DFT results

As measured, SrRuO3 (Pnma) has a volume of 12.08 Å³/atom (diffraction). With PBE, we obtain for cubic monostrontium ruthenate (Pm-3m) (remark: not the ground state) a volume of 13 Å³/atom. Calculations on BaMoP2O8 (C2/m) (+1% uniaxial strain along [001]) with LDA (remark: doubtful) yield an electronic density of states near the Fermi level (within about 0.4 eV) of 0.259 states/eV per atom and a degree of spin polarisation around EF of 89.36 %. In experiments on unstrained MnPd2 (orthorhombic, Pnma), the ordered moment is 4 μB (powder, for Mn, sample with 32 at% Mn, neutron diffraction). With PBEsol, we obtain for orthorhombic Mn-Pd compound MnPd2 (Pnma) (-1% biaxial strain in the (001) plane) an electronic density of states near the Fermi level (within about 0.4 eV) of 0.574 states/eV per atom, a highest spin magnetic moment among all atomic sites of 3.705 Bohr magnetons, a strain energy per atom of 2.812 meV per atom and an average in-plane stress (tensile positive) of -3.138 GPa. With SevenNet-l3i5 (machine-learned potential), we obtain for cubic Cs2AgYF6 (cesium silver yttrium fluoride) (Fm-3m) a speed of sound (longitudinal, polycrystalline) of 3.369 km/s, a shear sound speed (polycrystalline) of 1.572 km/s and a Debye temperature (elastic) of 191.8 K. With PBE, we obtain for MgBa2TeO6 (Fm-3m) a theoretical VBM–CBM gap of 1.8 eV. Calculations on orthorhombic OsSnO (osmium tin oxide) (Pmn2_1) with GW (G0W0 from PBE) yield a theoretical direct gap Eg,dir of 0.629 eV. With SevenNet-0 (machine-learned potential), we obtain for KLiTaNbO6 (R3) a single-crystal elastic constant C11 of 111.0 GPa, a single-crystal elastic constant C12 of 64.15 GPa, a single-crystal elastic constant C13 of 39.98 GPa, a single-crystal elastic constant C33 of 188.9 GPa and a single-crystal elastic constant C44 of -144.7 GPa. Measurements on RuP2 (Pnnm) find a = 5.117, b = 5.891, c = 2.871 Å (diffraction, on the paper's own axes) and a density of 6.256 g/cm³ (loellingite, 298 K). Calculations on marcasite ruthenium diphosphide with PBEsol yield a lattice parameter a of 5.112 Å, a b lattice parameter of 5.879 Å, a c of 2.865 Å, a density ρ of 6.288 g/cm³, an average distance from each atom to its closest neighbor of 2.275 Å and a shortest center-to-vertex distance in the Ru coordination polyhedron of 2.338 Å. Calculations on cubic CsPbBr3 (Pm-3m) (at 2 GPa) with PBE yield a theoretical VBM–CBM gap of 1.5 eV. Calculations on trigonal Al1 Ga1 N1 Sb1 (P3m1) with PBEsol yield an electronic density of states near the Fermi level (within about 0.2 eV) of 0.273 states/eV per atom. Calculations on MgCuZn4O6 (P3m1) with CHGNet 0.3.0 (machine-learned potential) yield a volume of 12 Å³/atom. Calculations on rhombohedral KLiNb2O6 (potassium lithium niobium oxide) (R32) (at 4 GPa) with HSE06@PBE yield a theoretical VBM–CBM gap of 3.9 eV. Calculations on a free-standing 2D crystal of MoReS4 (molybdenum rhenium sulfide) (+0.8% biaxial strain in its plane) with PBE (remark: without LO-TO splitting) yield a highest Γ-point phonon frequency of 410 cm⁻¹. With r2SCAN, we obtain for Ag4CuInSn2 (Pm) (-3% biaxial strain in the (010) plane) a distance from Cu to its farthest first-shell neighbor of 3.351 Å and an εzz (z normal to the (010) plane) of 3.902 %. Calculations on trigonal GaAl2As3 (gallium aluminum arsenide) (P3m1) (+1.5% biaxial strain in the (0001) plane, other dimensions held) with PBEsol yield a min. optical phonon freq. at Γ (imag. as negative) of 59.57 cm⁻¹. Measurements on unstrained MoN (hexagonal, P63mc) find a = 5.725, c = 5.608 Å (superstructure cell with doubled axes). Measurements on unstrained MoN (phase not stated) find a density of 9180 kg/m³. With PBE, we obtain for δ-MoN (P63mc) (-1% biaxial strain in the (0001) plane) a lattice parameter a of 5.688 Å, a c of 5.706 Å, a density ρ of 9.138 g/cm³, an average distance from each atom to its closest neighbor of 2.146 Å, a shortest center-to-vertex distance in the Mo coordination polyhedron of 2.130 Å and a distance from Mo to its farthest first-shell neighbor of 2.221 Å. With PBE, we obtain for monoclinic ordered Ba0.5Ca0.5Sb2 (Pm) (remark: doubtful) an electronic density of states near the Fermi level (within about 0.2 eV) of 0.234 states/eV per atom. With GLLB-SC, we obtain for monoclinic Ge7 S2 Se6 Sn1 (Pm) a directionally averaged hole effective mass (harmonic mean) of 0.538 m_e. With HSE06@PBE, we obtain for orthorhombic ordered Ge0.5Si0.5O2 (Pmmm) (on the lattice of SnSiO4) a theoretical VBM–CBM gap of 2.4 eV. With PBE, we obtain for rhombohedral As1 Cd1 Ge1 P1 (R3m) an electronic density of states near the Fermi level (within about 0.2 eV) of 0.346 states/eV per atom. With PBE+rVV10L, we obtain for 1H-CaAlSi a min. optical phonon freq. at Γ (imag. as negative) of 103.0 cm⁻¹. With HSE06@PBE, we obtain for tetragonal AlInGa2As4 (aluminum indium gallium arsenide) (P-4m2) (-1.5% uniaxial strain along [110]) a theoretical direct gap Eg,dir of 1.056 eV. Calculations on ZrCr6AlSn5 (P-6m2) with PBE yield a lattice parameter a of 5.287 Å and a c of 8.988 Å. With LDA, we obtain for Co4Ni3Cu (Pmmm) (+3% uniaxial strain along [010]) a volume of 10 Å³/atom. With r2SCAN+D3(BJ), we obtain for rhombohedral ordered In0.5Ga0.5Se (R3m) a volume of 27 Å³/atom. With r2SCAN, we obtain for tetragonal ordered W0.75Mo0.25O3 (P4mm) (remark: doubtful) a directionally averaged hole effective mass (harmonic mean) of 1.559 m_e. Calculations on orthorhombic TaPt2Si3 (tantalum platinum silicide) (Pmc2_1) with r2SCAN yield a volume of 15 Å³/atom. Experiment gives HfO2 (P21/c) a volume of 11.53 Å³/atom (diffraction). With PBE, we obtain for tetragonal hafnium dioxide a volume of 11 Å³/atom. With r2SCAN, we obtain for delafossite copper(I) aluminate (R-3m) (+0.8% biaxial strain in the (0001) plane) a strain energy per atom of 1.099 meV per atom and an average in-plane stress (tensile positive) of 2.896 GPa. With PET-OMat-S (machine-learned potential), we obtain for hexagonal ordered Zr0.5Ti0.5As (P-6m2) (P-6m2 order with 9% unlike pairs) a ΔEf of -1.0 eV per atom. Calculations on monoclinic W3Hf2Si10 (tungsten hafnium silicide) (C2/m) with r2SCAN yield a volume of 14 Å³/atom. With r2SCAN, we obtain for Ti4MoN5 (R-3m) a theoretical VBM–CBM gap of 0.0 eV.